DFT results

With HSE06@PBE, we obtain for HfPbO3 (P4mm) a theoretical E_g of 3.27 eV. Measurements on HfPbO3 (perovskite, Pbam) find a band gap of 3.4 eV (optical measurement). With DFT-PBE, we obtain for Os (P63/mmc) (under 4 GPa) a dilatation ΔV/V of -0.959 %. Calculations on a freestanding sheet of FeS with PET-OMat-S (machine-learned potential) yield a lowest ω_opt(Γ) (< 0 if imaginary) of 242.8 cm⁻¹. Calculations on a sheet of FeBr2 (+3% biaxial strain in its plane) with DFT (LDA) yield a lowest ω_opt(Γ) (< 0 if imaginary) of 97.91 cm⁻¹.